{"formula": "Te2Se", "sg": "P1", "xc": "HSE", "theoretical VBM–CBM gap [eV]": 0.31}
{"formula": "Cd3CrTe4", "sg": "I-42m", "xc": "HSE", "theoretical VBM–CBM gap [eV]": 0.00}
{"formula": "magnesium selenide", "sg": "P4332", "measured": "MgSe (zinc blende, F-43m): band gap 4.05 eV (300 K)", "xc": "r2SCAN+rVV10", "theoretical VBM–CBM gap [eV]": 1.98}
{"formula": "rhombohedral cesium triiodogermanate", "measured": "band gap 1.63 eV", "xc": "HSE", "theoretical VBM–CBM gap [eV]": 1.41}
{"formula": "K4Zr3Sn2S10 (potassium zirconium tin sulfide)", "sg": "C2", "xc": "r2SCAN+rVV10", "theoretical VBM–CBM gap [eV]": 0.88}
{"formula": "hexagonal antiperovskite Ba3SbN", "sg": "P63/mmc", "xc": "HSE", "theoretical VBM–CBM gap [eV]": 1.48}
{"formula": "Li3Mg2Cu2Al intermetallic", "sg": "I-4m2", "xc": "r²SCAN", "theoretical VBM–CBM gap [eV]": 0.00}
{"formula": "YScPd", "sg": "P-62m", "xc": "r²SCAN", "theoretical VBM–CBM gap [eV]": 0.00}
{"formula": "NiMnBr4 (nickel manganese bromide)", "sg": "P21212", "xc": "r2SCAN+U+rVV10", "theoretical VBM–CBM gap [eV]": 1.90}
{"formula": "TaMoO4", "sg": "I41md", "xc": "HSE", "theoretical VBM–CBM gap [eV]": 1.76}
{"formula": "VCo3B2", "sg": "P6/mmm", "xc": "GGA-PBE", "theoretical VBM–CBM gap [eV]": 0.00}
{"formula": "W3O2Cl14", "sg": "P-1", "xc": "r2SCAN+D4", "theoretical VBM–CBM gap [eV]": 1.95}